DFT results

crystal & symmetry & case & method & remark & result & expt. \\
\hline
wurtzite boron arsenide & P6_3mc & (10-10) biaxial strain, ε = -0.5% & BEEF-vdW & - & energy relative to the unstrained cell 0.785 meV/atom; mean in-plane stress, positive in tension -1.762 GPa & - \\
trigonal K3HF2 & P-3m1 & - & LAK & doubtful: it includes the strain energy of another functional's geometry & energy of formation -2.13 eV/atom & - \\
purple plague (AuAl2) & Fm-3m & - & DFT-r2SCAN & - & lattice constant a 6.010 Å; density 7.676 g/cm³; mean distance to the nearest neighbour 2.603 Å; shortest distance from Al to its first shell of neighbours 2.603 Å; longest distance from Al to its first shell of neighbours 2.603 Å & a = 6 Å (fluorite, 298 K), density 7.71 g/cm³ (fcc, X-ray density from lattice constant) \\
tetragonal dimanganese antimonide (Mn2Sb) & P4/nmm & - & PET-OMat-S (machine-learned potential) & not the ground state & lowest optical phonon at the zone centre (negative if imaginary) 80.38 cm⁻¹ & - \\
Hg4SSeTe2 & I-42m & - & DFT-PBEsol & without LO-TO splitting & top optical phonon 234 cm-1 & - \\
tetragonal bismuth oxyselenide (Bi2O2Se) & I4/mmm & uniaxially strained by -1% along [100] & DFT-r2SCAN & without LO-TO splitting & top optical phonon 438 cm-1 & - \\
orthorhombic Ta3Nb3Mo2WMn3 & Imm2 & - & MACE-MPA-0 (machine-learned potential) & - & energy of formation -0.12 eV/atom & - \\
trigonal Cd2Al2Se3Te2 & P-3m1 & - & vdW-DF3-opt2 & - & energy of formation -0.54 eV/atom & - \\
rhombohedral Ba2MgAlBO6 & R3m & - & LMBJ & - & hole mass (harmonic mean over directions) 1.553 m_e & - \\
tellurobismuthite (bismuth telluride) & - & - & DFT (LDA) & - & volume 32.9 Å³/atom & volume 33.95 Å³/atom (diffraction) \\
tetragonal Cd2SiGeN4 & I-4 & - & TASK & - & mean electron mass 0.24 m_e & - \\
triclinic Cu2HgBrCl2I & P1 & (001) biaxial strain, ε = +0.8% & DFT-r2SCAN & - & energy relative to the unstrained cell 0.212 meV/atom; mean in-plane stress, positive in tension 0.156 GPa & - \\
BaSn2O3 & Imma & - & DFT-HSE06 & - & lattice constant a 6.223 Å; lattice constant b 8.087 Å; lattice constant c 10.31 Å; density 5.413 g/cm³; mean distance to the nearest neighbour 2.179 Å & - \\
tetragonal ZnInAlS4 & I-4 & biaxially strained by +3% in the (100) plane, cell otherwise fixed & DFT-HSE06 & - & calculated smallest direct gap 3.072 eV; energy relative to the unstrained cell 11.86 meV/atom; mean in-plane stress, positive in tension 2.615 GPa & - \\
tetragonal LiHf2Ti & P4/mmm & - & DFT-PBEsol & without LO-TO splitting & top optical phonon 365 cm-1 & - \\
Rb2AuCuS2 & C2/m & - & DFT-PBEsol & without LO-TO splitting & top optical phonon 404 cm-1 & - \\
orthorhombic VWRhPt & Pmmm & - & DFT (LDA) & without LO-TO splitting & top optical phonon 251 cm-1 & - \\
ZnSc4P4S & R3m & - & vdW-DF2 & - & energy of formation -1.13 eV/atom & - \\
tetragonal CdZnGa6 & P4/mmm & - & vdW-DF3-opt1 & doubtful: it includes the strain energy of another functional's geometry & energy of formation 0.06 eV/atom & - \\
hexagonal TaNi6Cu & P-6m2 & - & DFT-HSE06 & - & density of states within about 0.2 eV of the Fermi level 0.283 states/eV per atom & - \\
tetragonal Rb2Ca2SbBi & P4mm & uniaxially strained by +3% along [100] & DFT-r2SCAN & - & lowest optical phonon at the zone centre (negative if imaginary) 39.97 cm⁻¹; mean electronic relative permittivity 5.783; long-wavelength refractive index (mean over directions) 2.405 & - \\
orthorhombic MgTiCu4 & Cmmm & lattice fixed to that of MgTiAu4 & DFT-HSE06 & without LO-TO splitting & top optical phonon 214 cm-1 & - \\
1T-titanium diselenide & - & uniaxially strained by +2.4% along [11-20] & HSE06+D3(BJ) & - & density of states within about 0.2 eV of the Fermi level 0.085 states/eV per atom & - \\
HfAg2In & Fm-3m & - & PET-OMAD-S (machine-learned potential) & - & lowest optical phonon at the zone centre (negative if imaginary) 110.7 cm⁻¹ & - \\
orthorhombic tungsten diboride (WB2) & Pmmn & - & DFT-PBEsol & - & electron-phonon coupling constant λ 0.197; electrons' mean free path at 300 K 22.89 nm & - \\
tetragonal ZnAt2 & I-42d & - & PBEsol+SOC & - & calculated band gap 0.92 eV & - \\
tetragonal barium peroxide & - & uniaxially strained by -3% along [100] & DFT-r2SCAN & - & density 5.722 g/cm³; mean distance to the nearest neighbour 1.893 Å; shortest distance from O to its first shell of neighbours 1.492 Å; longest distance from O to its first shell of neighbours 1.492 Å; mean transverse strain 0.905 % & unstrained BaO2 (tetragonal, I4/mmm): density 5.43 g/cm³ \\
trigonal AlSBr & P3m1 & - & RPA@r²SCAN & - & energy of formation -1.42 eV/atom & - \\
trigonal Mo3SnS7Te & P3m1 & uniaxially strained by +0.5% along [1-100] & r²SCAN+rVV10 & - & density of states within about 0.4 eV of the Fermi level 0.082 states/eV per atom & - \\
tetragonal MnCuZn6 & P4/mmm & (001) biaxial strain, ε = -1% & DFT-r2SCAN & without LO-TO splitting & top optical phonon 225 cm-1 & - \\
orthorhombic Au3AsS4 & Pmn2_1 & - & DFT (LDA) & - & calculated smallest direct gap 0.239 eV & - \\
hexagonal LuCuO2 & P6_3/mmc & - & DFT-HSE06 & - & calculated band gap 3.97 eV & - \\